Calculated properties

Q: What does MACE-MPA-0 (machine-learned potential) give for hexagonal close-packed cadmium (under biaxial strain of -2% in the (0001) plane)?
A: The mean atomic volume is 22.8 Å3/atom.
Experiment gives unstrained Cd (P63/mmc) a volume of 21.59 Å³/atom (diffraction).

Q: What does r2SCAN+D3(BJ) give for monoclinic WMo<sub>3</sub>Se<sub>3</sub>Te<sub>5</sub> in No. 6 (under biaxial strain of +3% in the (001) plane)?
A: The a-axis length is 6.272 angstrom, the lattice parameter b is 3.518 angstrom, the lattice parameter c is 13.30 angstrom, the density is 7.623 g/cm³, the avg. NN distance r<sub>NN</sub> is 2.670 angstrom and the smallest first-neighbour distance of molybdenum is 2.625 angstrom.

Task: estimate the MACE-MPA-0 (machine-learned potential) result for rhombohedral manganese metasilicate (MnSiO<sub>3</sub>) in No. 161 (at p = 2.5 GPa).
Answer: mean atomic volume 9.0 Å3/atom
When MnSiO3 (P-1) at ambient pressure is measured, the volume is 11.50 Å³/atom (diffraction).

Q: What does PBEsol give for hexagonal TiCoSi in No. 189 (-1% [1-100] uniaxial strain)?
A: The mean atomic volume is 12.5 Å3/atom.

Q: What does SevenNet-l3i5 (machine-learned potential) give for monoclinic In<sub>2</sub>GaAl<sub>3</sub>Sb<sub>3</sub>As<sub>3</sub> in No. 8?
A: The θ<sub>D</sub> from the mean sound velocity is 228.7 K.

Task: estimate the PET-MAD-S 1.6 (machine-learned potential) result for orthorhombic YBi<sub>2</sub> in No. 64.
Answer: enthalpy of formation -0.67 eV/atom

Q: What does PBEsol give for Sr2ZrPbO6 in P4/mmm?
A: The mean atomic volume is 14.5 Å3/atom.

Q: What does PET-OMat-S (machine-learned potential) give for monoclinic FeTi<sub>2</sub>S<sub>3</sub>Se in No. 8?
A: The softest optical mode frequency at q = 0 (negative if unstable) is 138.6 cm-1.